Computed values

Within DFT-HSE06, K7LiO4 [P-43m] is found to have a calculated band gap of 3.14 eV. The (100) surface of SrRh2Ga2 [I4/mmm] (8.6 Å thick) was studied in HISS+SOC, where its calculated band gap equals 0.00 eV. IrPd3Zn4 [P4/mmm] was studied in SOGGA, where its calculated band gap equals 0.00 eV. Within DFT-r2SCAN, the (101) surface of Zr6C2N [P42/mnm] (9.5 Å thick) is found to have a calculated band gap of 0.00 eV. The (100) surface of MgNiSn2 [Cmmm] (9.2 Å thick) was studied in HSE12s, where its calculated band gap equals 0.00 eV. In experiments on CsAu (Pm-3m), the band gap is 2.5 eV. Within DFT-PBEsol, CsCl-type CsAu [Pm-3m] is found to have a calculated band gap of 0.77 eV. Within BEEF-vdW, the (110) surface of D03 Fe3Ge (8.0 Å thick) is found to have a calculated band gap of 0.00 eV. Within PBEsol+D3, K2Cd2F2BrCl3 [Pm] is found to have a calculated band gap of 3.62 eV. Experiment gives bulk CdAs2 (I4122) a band gap of 1.0 eV (approximate value, crystalline). The (110) surface of CdAs2 [Pna21] (9.9 Å thick) was studied in PBEsol+D3(BJ), where its calculated band gap equals 0.97 eV. Within DD-r2SCANH, InNbO4 [I41/a] is found to have a calculated band gap of 4.32 eV. Ag2Zn2InGa [Pm] was studied in DFT-HSE06, where its calculated band gap equals 0.00 eV. Within HISS, Ag3ZnIn3 [P63/mmc] is found to have a calculated band gap of 0.00 eV.